DFT results

RbSbO₂ (#152); r2SCAN; volume per atom: 19.5 Å³/atom
thallium lanthanum oxide (TlLaO₃) (#156); r2SCAN; volume per atom: 15.2 Å³/atom
BeGaPTe (R3m); r2SCAN+rVV10; volume per atom: 21.2 Å³/atom
ordered TlMg₆Zn₆Te₆.₅Se₆.₅ (#146); HSEsol; volume per atom: 27.7 Å³/atom
barium yttrium copper telluride (BaYCuTe₃) (#63); r2SCAN; volume per atom: 31.6 Å³/atom [measured: volume = 30.44 Å³/atom (diffraction)]
copper hafnium iodide (Cu₂HfI₆) (#147); r2SCAN+rVV10; volume per atom: 33.8 Å³/atom
ThGdLa₂₂O₃₂Cl₈ (#99); r2SCAN; volume per atom: 19.5 Å³/atom
cesium platinum indium telluride (CsPt₅InTe₂) (#123); r2SCAN; volume per atom: 23.1 Å³/atom
Cs₂Sb₃As₃Te (#2); r2SCAN+rVV10; volume per atom: 39.4 Å³/atom
B2 AlRu; r2SCAN; volume per atom: 13.3 Å³/atom [measured: volume = 13.39 Å³/atom (diffraction)]
cadmium vanadium oxide (Cd₂V₂O₇) (#12); HSE06; volume per atom: 14.2 Å³/atom [measured: Cd2V2O7 (P-1): volume = 12.79 Å³/atom (296 K, diffraction)]
Cs2SnTe3 (C2/m); r2SCAN; volume per atom: 49.5 Å³/atom
Bi₃Ca₂Ba₆AsSe₂ (#5); r2SCAN; volume per atom: 38.5 Å³/atom
As₂Se₃ (#12); r2SCAN+D4; volume per atom: 24.4 Å³/atom [measured: volume = 23.13 Å³/atom (diffraction)]
NiBaLi₂K₂As₂S₂ (#51); r2SCAN; volume per atom: 23.7 Å³/atom
Sn₄Be₅Cu₄Li₅NaSiS₂₀ (#82); r2SCANh; volume per atom: 19.0 Å³/atom